Calculated properties

[optB88-vdW] KNbSe2 (P63/mmc): cell volume per atom = 23.2 A^3/atom [experiment: volume = 22.34 Å³/atom (diffraction)]
[DFT-r2SCAN] Hf2IrPtCu2Al2 (Pmmm): theoretical density = 12.40 g/cm^3, nearest-neighbor distance averaged over all atoms = 2.711 angstrom
[DFT-HSE06] ScPt6Ga (P4/mmm): ΔE_f = -0.91 eV per atom
[DFT-PBEsol] MoSiGe (P3212), ε_biax = -1.5% in the (11-20) plane: computed band gap = 0.00 eV
[PET-MAD-S 1.6 (machine-learned potential)] 2H-CuAlO2 (P63/mmc), shear strain of +4.5% between the [1-100] and [0001] directions: E(ε) − E(0) = 3.107 meV/atom, shearing stress (τ) = 2.203 GPa
[HSE06+D3(BJ)] C7H5NO5 (P-1) (remark: doubtful: it includes the strain energy of another functional's geometry): ΔE_f = -0.41 eV per atom
[DFT-r2SCAN] ZrPt2In5 (I4/mmm) (remark: doubtful: it includes the strain energy of another functional's geometry): ΔE_f = -0.43 eV per atom
[SevenNet-0 (machine-learned potential)] WP4 (C2/c): G_VRH = 14.13 GPa, Hill-averaged Young's modulus = 40.70 GPa, polycrystalline Poisson's ratio ν (Hill average) = 0.440, polycrystalline longitudinal sound velocity = 4.577 km s⁻¹, polycrystalline transverse sound velocity = 1.501 km s⁻¹, elastic-constant Debye temperature T_D = 200.6 K
[DFT-PBEsol] Pt8AgAu (P2/m): cell volume per atom = 15.3 A^3/atom
[DFT-HSE06] LaZnSb (P63/mmc): computed band gap = 0.00 eV
[DFT-r2SCAN] Fe2MnPd (Fm-3m), at 5 gigapascals (remark: doubtful): cell volume per atom = 13.0 A^3/atom
[WC] Ta2WB6 (R-3m): DOS within ~0.2 eV of E_F = 0.364 states/eV per atom
[DFT-r2SCAN] Hg3PbTe4 (Pm-3m): ΔE_f = -0.13 eV per atom
[DFT-PBEsol] W4AgRhAl6 (P-3m1): ΔE_f = -0.13 eV per atom
[DFT-r2SCAN] Rb4MoS4 (P-43m): cell volume per atom = 33.1 A^3/atom
[GW (G0W0 from HSE06)] Rb2CuAuCl2Br4 (I4/mmm), at 1 GPa: computed minimum direct band gap = 1.134 eV
[DSH] RbLiCuAs (P21/m): computed band gap = 1.82 eV
[DFT-PBEsol] InAl5SbAs5 (Pmm2) (remark: doubtful): low-frequency dielectric constant = 13.2
[r2SCAN+D3(BJ)] C5H6IN3O2 (P212121), at 0.5 gigapascals: longest O–neighbour distance in the first coordination sphere = 1.230 angstrom, ΔV/V_0 = -3.634 %
[MACE-MPA-0 (machine-learned potential)] Ti2W7 (P-3m1), +1.2% uniaxial strain along [1-100]: cell volume per atom = 16.1 A^3/atom
[DFT-r2SCAN] Cu2SnTe3 (Imm2), ε_biax = +1.5% in the (010) plane: cell volume per atom = 29.3 A^3/atom
[r2SCAN+D3(BJ)] VMo3Se6Te2 (P3m1): ΔE_f = -0.64 eV per atom
[AM05] Ca2ZrTaO6 (Fm-3m): DOS within ~0.2 eV of E_F = 0.198 states/eV per atom
[EAM (force field)] ZrFeCo4 (F-43m), -3.6% biaxial strain in the (001) plane: E(ε) − E(0) = 26.32 meV/atom, direction-averaged in-plane stress σ_ip (positive for tension) = -9.868 GPa